[PBE+D3(BJ)] Sn5CdO6 (space group P4mm), on the lattice of Sn5ZnO6: density of states within about 0.4 eV of the Fermi level = 0.151 states/eV per atom
[r²SCAN] m-Ni4B3: density of states within about 0.4 eV of the Fermi level = 0.401 states/eV per atom
[PW91] Ba2YTi3O8 (space group P4/mmm): density of states within about 0.4 eV of the Fermi level = 0.315 states/eV per atom
[r²SCAN] TaMo2N3 (space group P-3m1, #164), under biaxial strain of +1.5% in the (10-10) plane, other dimensions fixed: density of states within about 0.4 eV of the Fermi level = 0.419 states/eV per atom
[GGA-PBEsol] Rh6B2Sn5 (space group P-62m, #189), uniaxial strain ∥ [11-20]: +1.6%: density of states within about 0.4 eV of the Fermi level = 0.308 states/eV per atom, energy relative to the unstrained cell = 2.397 meV/atom, uniaxial stress, positive in tension = 3.136 GPa
[r²SCAN] FeCr2S4 (space group Fd-3m): density of states within about 0.4 eV of the Fermi level = 0.359 states/eV per atom, spin polarisation near the Fermi level = 96.26 %, largest spin moment on one atom = 3.067 μB [experiment: ordered moment = 3.69 μB (for Fe, at 4 K, by neutron diffraction, on a powder)]
[GGA-PBEsol] MgSnO2 (space group P3m1, #156), fixed MgZnO2 cell: density of states within about 0.4 eV of the Fermi level = 0.147 states/eV per atom
[PBE+D3(BJ)] Ta2WMoS8 (space group Pmm2): density of states within about 0.4 eV of the Fermi level = 0.332 states/eV per atom
[r²SCAN] In6PAs3Sb2 (space group P3m1, #156): density of states within about 0.4 eV of the Fermi level = 0.409 states/eV per atom
[GGA-PBEsol] V3W4N7 (space group P3m1, #156): density of states within about 0.4 eV of the Fermi level = 0.419 states/eV per atom
[rev-vdW-DF2] WSnTe4 (space group Pmn21): density of states within about 0.4 eV of the Fermi level = 0.542 states/eV per atom
[GGA-PBE] VW2MoS8 (space group P3m1), at 0.5 GPa: density of states within about 0.4 eV of the Fermi level = 0.153 states/eV per atom, spin polarisation near the Fermi level = -21.55 %, largest spin moment on one atom = 0.844 μB